{"formula": "LiMg", "sg": "No. 123", "case": "superlattice with a 1 + 1 repeat", "xc": "PET-OMAD-S (machine-learned potential)", "mean atomic volume [Å3/atom]": 19.8}
{"formula": "C2Ta3W", "sg": "No. 156", "xc": "PET-MAD-S 1.6 (machine-learned potential)", "mean atomic volume [Å3/atom]": 13.4}
{"formula": "iridium (Ir)", "case": "at 5 GPa", "xc": "GFN1-xTB (tight binding)", "mean atomic volume [Å3/atom]": 14.9, "expt.": "Ir (Fm-3m) at ambient pressure: volume 14.15 Å³/atom (diffraction)"}
{"formula": "AlInN2", "sg": "No. 166", "xc": "SCAN", "mean atomic volume [Å3/atom]": 10.4}
{"formula": "MgZnO2", "sg": "R3m", "case": "+0.75% biaxial strain in the (0001) plane", "xc": "PET-MAD-S 1.6 (machine-learned potential)", "mean atomic volume [Å3/atom]": 11.9}
{"formula": "aluminium (Al)", "xc": "GGA-PBE", "mean atomic volume [Å3/atom]": 16.5, "expt.": "volume 16.41 Å³/atom (diffraction)"}
{"formula": "B2 LaMg", "sg": "No. 221", "xc": "WC", "mean atomic volume [Å3/atom]": 30.0, "expt.": "volume 31.17 Å³/atom (diffraction)"}
{"formula": "CsCl-type MgRh", "sg": "Pm-3m", "xc": "PET-OMAD-S (machine-learned potential)", "mean atomic volume [Å3/atom]": 14.6, "expt.": "volume 14.88 Å³/atom (diffraction)"}
{"formula": "NaAlSi", "sg": "F-43m", "xc": "PET-OMat-S (machine-learned potential)", "mean atomic volume [Å3/atom]": 20.7, "expt.": "NaAlSi (P4/nmm): volume 21.03 Å³/atom (diffraction)"}
{"formula": "zinc-blende AlAs", "sg": "F-43m", "case": "+2% biaxial strain in the (111) plane", "xc": "GGA-PBE", "mean atomic volume [Å3/atom]": 24.3, "expt.": "unstrained AlAs (F-43m): volume 22.67 Å³/atom (diffraction)"}
{"formula": "RuO2", "sg": "P42/mnm", "case": "+2% biaxial strain in the (001) plane", "xc": "LDA", "mean atomic volume [Å3/atom]": 10.3, "expt.": "unstrained RuO2 (P42/mnm): volume 10.46 Å³/atom (diffraction)"}
{"formula": "niobium subcarbide (Nb2C)", "sg": "No. 164", "case": "at 3 GPa", "xc": "PET-OMAD-S (machine-learned potential)", "mean atomic volume [Å3/atom]": 13.6}
{"formula": "SrRh2", "sg": "Fd-3m", "xc": "LDA", "mean atomic volume [Å3/atom]": 18.1}
{"formula": "HgNa2Se2", "sg": "No. 139", "xc": "GGA-PBEsol", "mean atomic volume [Å3/atom]": 29.2}
{"formula": "3R-calcium digermanide", "sg": "No. 166", "xc": "AM05", "mean atomic volume [Å3/atom]": 23.7}
{"formula": "AlBN2", "sg": "No. 156", "case": "-2.4% (10-10) biaxial strain", "xc": "GGA-PBE", "mean atomic volume [Å3/atom]": 8.2}
{"formula": "Ga2Zn", "sg": "No. 225", "xc": "r²SCAN", "mean atomic volume [Å3/atom]": 17.9}
{"formula": "L12 Pt3Sn", "sg": "Pm-3m", "case": "at 4 GPa", "xc": "GGA-PBE", "mean atomic volume [Å3/atom]": 16.6, "expt.": "Pt3Sn (Pm-3m) at ambient pressure: volume 16.00 Å³/atom (diffraction)"}
{"formula": "cubic ReO3", "sg": "Pm-3m", "xc": "rev-vdW-DF2", "mean atomic volume [Å3/atom]": 13.6, "expt.": "volume 13.02 Å³/atom (diffraction)"}
{"formula": "B6Ta2Zr", "sg": "No. 166", "xc": "GGA-PBEsol", "mean atomic volume [Å3/atom]": 9.3}
{"formula": "cristobalite-type boron orthophosphate", "sg": "No. 82", "case": "+2% (100) biaxial strain", "xc": "PBEsol+D3", "mean atomic volume [Å3/atom]": 10.3, "expt.": "unstrained BPO4 (I-4): volume 10.38 Å³/atom (diffraction)"}
{"formula": "CuIr3", "sg": "No. 221", "xc": "GGA-PBEsol", "mean atomic volume [Å3/atom]": 13.6}
{"formula": "MoTi", "sg": "No. 11", "xc": "PET-OMAD-S (machine-learned potential)", "mean atomic volume [Å3/atom]": 15.5}
{"formula": "AlScIn2N4", "sg": "R-3m", "xc": "LDA", "mean atomic volume [Å3/atom]": 10.9}